| Formula | Symmetry | Case | lab value | Theory | Result |
|---|---|---|---|---|---|
| ordered Ga0.5Al0.5N | P4/mmm, #123 | (001) biaxial strain, ε = +2.4% | - | PBEsol | C33 444.6 GPa; C44 253.0 GPa; E(ε) − E(0) 12.18 meV per atom; direction-averaged in-plane stress σip (positive for tension) 8.764 GPa; VRH Poisson's ratio 0.195; longitudinal sound velocity vl (polycrystalline) 8.817 km s⁻¹ |
| CsCl-type MgAg | - | external pressure of 2.5 GPa | MgAg (beta', Pm-3m) at ambient pressure: density 6.111 g/cm³ (single crystal, 77 K); MgAg (β, cP2, Pm-3m) at ambient pressure: a = 3.31 Å | PBEsol | a-axis length 3.249 Å; volumetric mass density 6.401 g/cm^3; mean nearest-neighbor separation 2.813 Å; shortest Ag–neighbor distance in the first coordination shell 2.813 Å; first-shell Ag bond distance (max.) 2.813 Å; relative volume change -3.106 % |
| GaB3As4 | P-43m, #215 | - | - | PET-OMat-S (machine-learned potential) | mean atomic volume 16 Å3/atom |
| cubic boron nitride | - | (111) biaxial strain, ε = -1% | BN (hexagonal (h-BN), P63/mmc): smallest direct gap 6.45 eV (film, doped, 300 K, photocurrent excitation spectroscopy) | GW (G0W0@PBE) | theoretical smallest direct gap 10.89 eV |